DFT results

Calculations on LaCu2Si2 in I4/mmm with DFT (r2SCAN) yield an average volume per atom of 17.0 Å³/atom.
With DFT (r2SCAN), we obtain for Ni2ZrSn in Fm-3m an average volume per atom of 15.4 Å³/atom. As measured, it has a volume of 15.45 Å³/atom (diffraction).
With DFT (r2SCAN), we obtain for HfAuGa in P-6m2 an average volume per atom of 18.1 Å³/atom.
Calculations on indium oxyfluoride in R-3m with r²SCAN+rVV10 yield an average volume per atom of 12.9 Å³/atom. Experiment gives InOF (Fddd) a volume of 12.48 Å³/atom (diffraction).
With DFT (r2SCAN), we obtain for HgPt2Sc2 in P4mm an average volume per atom of 18.9 Å³/atom.
Calculations on As2NiRh3 in P-4m2 with DFT (r2SCAN) yield an average volume per atom of 13.9 Å³/atom.
Calculations on Be3Br2Te2 in I-42d with r²SCAN+rVV10 yield an average volume per atom of 23.6 Å³/atom.
With r²SCAN+rVV10, we obtain for Ag2Cl6Te in P-31m an average volume per atom of 24.7 Å³/atom.
With DFT (r2SCAN), we obtain for Na2NiO2 in Cmc2_1 an average volume per atom of 11.6 Å³/atom. In experiments on it, the volume is 11.84 Å³/atom (diffraction).
With r²SCAN+rVV10, we obtain for Cs2F6Pd in Fm-3m an average volume per atom of 19.4 Å³/atom. In the lab, it shows a volume of 20.25 Å³/atom (diffraction).
With DFT (PBE), we obtain for AuKSn3 in I4mm an average volume per atom of 29.5 Å³/atom.
With DFT (r2SCAN), we obtain for ZrPdAg in I4mm an average volume per atom of 18.0 Å³/atom.
With DFT (r2SCAN), we obtain for Ni2Sb2Te in P63mc an average volume per atom of 20.5 Å³/atom.
Calculations on CSc2Se in P6_3/mmc with DFT (r2SCAN) yield an average volume per atom of 16.4 Å³/atom.
With r²SCAN+rVV10, we obtain for monoclinic GaInO3 an average volume per atom of 12.2 Å³/atom. When GaInO3 (P63/mmc) is measured, the volume is 11.42 Å³/atom (diffraction).
Calculations on LaSSe2Y in P2_1/m with DFT (r2SCAN) yield an average volume per atom of 26.9 Å³/atom.
Calculations on KHgSnF7 in P-31c with DFT (r2SCAN) yield an average volume per atom of 15.2 Å³/atom.
With DFT (PBEsol), we obtain for As2MoRu2Zr in P2_1/m an average volume per atom of 15.3 Å³/atom.
With DFT (r2SCAN), we obtain for InPPd5 in P4/mmm an average volume per atom of 15.5 Å³/atom.
With r²SCAN+U, we obtain for PbFeO3 in R3 an average volume per atom of 12.3 Å³/atom.
With hybrid DFT (HSE06), we obtain for O6Pr6S5 in Amm2 an average volume per atom of 19.3 Å³/atom.
With DFT (r2SCAN), we obtain for AlBaPd in P4/nmm an average volume per atom of 29.1 Å³/atom.
Calculations on CsLiO in R-3m with HSE06+D3 yield an average volume per atom of 18.1 Å³/atom.
With DFT (r2SCAN), we obtain for FLaTe in P4/nmm an average volume per atom of 23.7 Å³/atom.